| Formula | Symmetry | System | experiment | Theory | Remark | V/N [Å³ per atom] |
|---|---|---|---|---|---|---|
| LaAlO3 (lanthanum aluminum oxide) | I4/mcm, No. 140 | - | LaAlO3 (Pm-3m): volume 11.08 Å³/atom (diffraction) | PET-MAD-S 1.6 (machine-learned potential) | - | 10.8 |
| Mg2CdZnTe4 (magnesium cadmium zinc telluride) | P3m1, No. 156 | P3m1 order with 30% unlike pairs | - | SevenNet-0 (machine-learned potential) | - | 33.7 |
| CrSb2 (chromium antimonide) | Fdd2, No. 43 | - | CrSb2 (Pnnm): volume 22.59 Å³/atom (diffraction) | MACE-MPA-0 (machine-learned potential) | - | 22.9 |
| Zn3Hg3SeTe5 | P3m1, No. 156 | - | - | revPBE | - | 33.7 |
| MgCd2ZnTe4 | Cm | -1% biaxial strain in the (001) plane | - | GGA-PBE | - | 33.8 |
| ZnSnO2 (zinc tin oxide) | Pm, No. 6 | - | - | rev-vdW-DF2 | - | 15.3 |
| InGa3Al2N6 (indium gallium aluminum nitride) | Cm, No. 8 | +3% biaxial strain in the (010) plane | - | GGA-PBEsol | - | 12.2 |
| InSc2N3 (indium scandium nitride) | P-3m1, No. 164 | - | - | MACE-MPA-0 (machine-learned potential) | - | 12.0 |
| ordered CdS0.5Se0.5 | P3m1, No. 156 | +3% biaxial strain in the (11-20) plane | - | GGA-PBE | - | 29.0 |
| Au-Ag-In-Sn compound Au3Ag2In2Sn3 | Pm, No. 6 | - | - | GGA-PBEsol | - | 22.0 |
| Ge2BiGaTe5 | P3m1 | +1% uniaxial strain along [1-100] | - | r²SCAN+rVV10 | - | 29.3 |
| Si2GeSn | Pmma | -0.8% uniaxial strain along [100] | - | GFN1-xTB (tight binding) | - | 24.8 |
| GaB3N4 | Imm2, No. 44 | at 3 GPa | - | GFN1-xTB (tight binding) | - | 10.1 |
| HfGeSi2O8 | Imm2 | - | - | GGA-PBE | - | 9.7 |
| B2 CoHf | - | at 4 GPa | CoHf (Pm-3m) at ambient pressure: volume 15.84 Å³/atom (diffraction) | MACE-MPA-0 (machine-learned potential) | not the ground state | 15.2 |
| PdNi3Si4 (palladium nickel silicide) | Pm, No. 6 | +2.25% biaxial strain in the (100) plane | - | GGA-PBE | - | 13.3 |
| rock-salt KF | - | - | volume 19.11 Å³/atom (diffraction) | WC | - | 18.8 |
| WMoO6 | P4cc | +1.5% uniaxial strain along [001] | - | SevenNet-0 (machine-learned potential) | - | 14.5 |
| TiHfCN | P4/mmm | +2% biaxial strain in the (001) plane | - | GGA-PBEsol | - | 11.1 |
| MgGe2ZnO4 | P3m1, No. 156 | - | - | SevenNet-0 (machine-learned potential) | - | 14.1 |
| InTe (indium telluride) | Pnnm, No. 58 | - | InTe (Fm-3m): volume 29.22 Å³/atom (diffraction) | GGA-PBEsol | - | 30.0 |
| Cs2PtI6 (cesium platinum iodide) | Fm-3m, No. 225 | +2.4% biaxial strain in the (111) plane | unstrained Cs2PtI6 (Fm-3m): volume 38.59 Å³/atom (diffraction) | r²SCAN | - | 44.5 |
| Co-Cu-Al compound CoCu2Al | Immm, No. 71 | - | - | EAM (force field) | - | 12.8 |
| YMnAl | P4/nmm | - | - | PET-OMat-S (machine-learned potential) | - | 20.5 |
| In3GaPAs3 | Pmm2 | - | - | MACE-MPA-0 (machine-learned potential) | - | 27.4 |
| ZnTe (zinc telluride) | - | - | volume 28.22 Å³/atom (diffraction) | PET-MAD-S 1.6+D3(BJ) (machine-learned potential) | - | 28.0 |
| Pd2Ge (palladium germanide) | Pnma, No. 62 | - | - | PET-OMat-S (machine-learned potential) | - | 15.5 |
| ordered SnS0.5Se1.5 | P3m1, No. 156 | - | - | optB88-vdW | - | 25.7 |
| ordered WGe0.5Si1.5 | Cmmm, No. 65 | - | - | r²SCAN | - | 13.8 |
| ZrZn2Ge (zirconium zinc germanide) | P4/mmm, No. 123 | - | - | SevenNet-0 (machine-learned potential) | - | 17.1 |
| Sr2HfTiO6 (strontium hafnium titanium oxide) | I4/m, No. 87 | - | - | SevenNet-l3i5 (machine-learned potential) | - | 13.1 |
| WZr3Ge3Si5 | P2, No. 3 | - | - | PET-OMAD-S (machine-learned potential) | - | 15.9 |